* GaAl₅N₆ (P3m1): GGA-PBEsol average volume per atom 10.6 A^3/atom
* Ag₄S₃O₃ (P1): GGA-PBEsol average volume per atom 16.2 A^3/atom
* cobalt distannide (Fm3̄m): GGA-PBEsol average volume per atom 19.1 A^3/atom [observed: CoSn2 (I4/mcm): volume 18.42 Å³/atom (diffraction)]
* RuNi₃Si₈ (Pm3̄m), (001) biaxial strain, ε = +0.8%: r²SCAN average volume per atom 13.5 A^3/atom
* MgInAl (Imma): r²SCAN+SOC average volume per atom 22.3 A^3/atom
* TlGaF₆ (R3̄): LDA average volume per atom 12.4 A^3/atom
* In4HfO8 (C2/m): GGA-PBEsol average volume per atom 14.7 A^3/atom
* In4GaAs3Sb2 (Cm): GGA-PBEsol average volume per atom 29.4 A^3/atom
* Cu₂GaBTe₄ (I4̄), uniaxial strain ∥ [100]: +1%: rev-vdW-DF2 average volume per atom 25.5 A^3/atom
* YCd₂SbO₆ (R3): HSE average volume per atom 13.1 A^3/atom
* BaSr2CoSi2O8 (P-3m1): GGA-PBEsol average volume per atom 12.9 A^3/atom
* ordered In₀.₅Al₀.₅Se (C2/m): r²SCAN average volume per atom 29.3 A^3/atom
* ZnGa2SiAs4 (I-42m): HISS average volume per atom 21.9 A^3/atom
* ordered Ga₀.₂₅Al₀.₇₅N (P3m1), at 15 GPa: r²SCAN average volume per atom 10.0 A^3/atom
* ordered MgIn₁.₅Al₀.₅O₄ (R3̄m): GGA-PBEsol average volume per atom 12.0 A^3/atom
* Ti₄RhPd (P4/mmm): r²SCAN average volume per atom 15.6 A^3/atom